DFT results

With revPBE+SOC, we obtain for an ultrathin sheet of MoWS4 (-0.75% uniaxial strain in its plane, at right angles to a shortest lattice vector) an ionization energy of 5.60 eV.

Calculations on Ga3Ag3Ca2 (Pm) with PBE yield a lattice constant a of 5.938 Å, a lattice constant b of 4.481 Å, a lattice constant c of 7.105 Å, a volumetric mass density of 5.918 g/cm3, a mean NN distance of 2.873 Å and a β (conventional cell) of 114.6 degrees.

With CHGNet 0.3.0 (machine-learned potential), we obtain for Al6P5As (P3m1) (+1% biaxial strain in the (0001) plane) a strain energy per atom of 1.202 meV per atom and an avg. in-plane stress (+ = tension) of 0.827 GPa.

Calculations on K3RbSeTe4 (R3m) with PBE yield an average volume per atom of 43.4 Å3/atom.

Calculations on Co2Ir (P-3m1) (+2.4% uniaxial strain along [0001], other dimensions held) with PBEsol (remark: not the ground state) yield a mean NN distance of 2.500 Å, a minimum first-shell coordination distance d_min of Ir of 2.596 Å and a largest Ir–ligand distance in the first coordination shell of 2.637 Å.

With PBEsol, we obtain for LuAgZnP2 (P3m1) (+1% uniaxial strain along [0001]) an average volume per atom of 18.2 Å3/atom.

Calculations on MnGa4 (Im-3m) (+2.4% biaxial strain in the (001) plane) with PBEsol yield a density of states within about 0.4 eV of the Fermi energy of 0.374 states/eV per atom, a largest local spin magnetic moment μ_spin of 1.121 μ_B and an avg. in-plane stress (+ = tension) of 4.562 GPa. As measured, MnGa4 (Im-3m) has an ordered moment of 0.8 μB (for Mn, at 1.5 K, by neutron powder diffraction, on a polycrystal).

With MACE-MPA-0 (machine-learned potential), we obtain for NiTiSi4 (R-3m) (+1% uniaxial strain along [11-20], other dimensions held) a strain energy per atom of 0.774 meV per atom and a uniaxial tensile stress (negative in compression) of 1.676 GPa.

With EAM (force field), we obtain for AlCuPt2 (P4/mmm) (+3% uniaxial strain along [110]) (remark: doubtful: it relaxed to a cell whose proportions differ from the given one's by over 8%) a strain energy per atom of 6.409 meV per atom and a uniaxial tensile stress (negative in compression) of 4.716 GPa.

Calculations on GaTlCs2Br3F3 (R3m) with PET-MAD-S 1.6 (machine-learned potential) yield an average volume per atom of 28.1 Å3/atom.

Calculations on WSSe (P-6m2) (P-6m2 order with 5% unlike pairs) with GFN1-xTB (tight binding) yield an average volume per atom of 17.9 Å3/atom.

With WC, we obtain for rhombohedral antimony (R-3m) (-2.25% uniaxial strain along [1-100]) a lowest Γ-point phonon frequency excluding acoustic modes (imaginary reported as negative) of 82.38 1/cm.